| compound | symmetry | case | theory | remark | result | measured |
|---|---|---|---|---|---|---|
| tetragonal Cd4ZnSe5 | I-4m2, tetragonal | +1.6% uniaxial strain along [001] | PBEsol | - | volume 27 Å³ per atom | - |
| trigonal Cd3S2Se | P3m1, trigonal | - | HSE06@PBE | - | computed band gap 1.5 eV | - |
| trigonal CdZnO2 | P3m1, trigonal | +2% biaxial strain in the (0001) plane | MACE-MPA-0+D3(BJ) (machine-learned potential) | - | lowest optical phonon at the zone centre (negative if imaginary) 68.60 cm⁻¹ | - |
| CoFe | Pm-3m | -2% uniaxial strain along [111] | rSCAN | - | net magnetic moment 2.4 μB per atom | unstrained CoFe (Pm-3m): saturation moment per atom 2.42 μB (ordered alloy) |
| orthorhombic In3GaP4 | Amm2, orthorhombic | +1.12% shear strain between [100] and [010] | PBEsol | - | energy relative to the unstrained cell 0.227 meV/atom; shear stress 0.267 GPa | - |
| rhombohedral CoNiSi4 | R-3m, rhombohedral | -0.8% uniaxial strain along [0001] | r2SCAN | - | density of states within about 0.4 eV of the Fermi level 0.186 states/eV per atom | - |
| anatase HfO2 | I41/amd | - | PBE | - | volume 14 Å³ per atom | HfO2 (P21/c): volume 11.53 Å³/atom (diffraction) |
| KTaSe3 | Pm-3m | - | PBEsol | - | volume 26 Å³ per atom | - |
| La3FeAl2O9 | P4/mmm | - | PBE | - | density of states within about 0.4 eV of the Fermi level 0.194 states/eV per atom | - |
| Al2PCl2Br | P2/m | +1.5% shear strain between [001] and [010] | PBE+D3(BJ) | doubtful: the cell may not be fully relaxed | lowest optical phonon at the zone centre (negative if imaginary) 16.28 cm⁻¹ | - |
| monoclinic InScO3 | P2/m, monoclinic | - | PBE | - | mean electron effective mass 0.25 electron masses | - |
| rhombohedral Ge7Si3 | R3m, rhombohedral | -0.5% biaxial strain in the (11-20) plane | SevenNet-l3i5 (machine-learned potential) | - | energy relative to the unstrained cell 0.458 meV/atom; mean in-plane stress, positive in tension -0.647 GPa | - |
| orthorhombic ZrSi2O6 | C222, orthorhombic | at 1.5 GPa | PBEsol | - | computed band gap 5.1 eV | - |
| trigonal InGa2Sb3 | P3m1, trigonal | - | PBEsol | - | bulk modulus 48 GPa | - |
| hexagonal NaFeN | P6_3mc, hexagonal | +1% biaxial strain in the (10-10) plane | PBEsol | - | computed smallest direct gap 0.588 eV | - |
| trigonal HgCdSeTe | P3m1, trigonal | - | PW91+U | - | volume 33 Å³ per atom | - |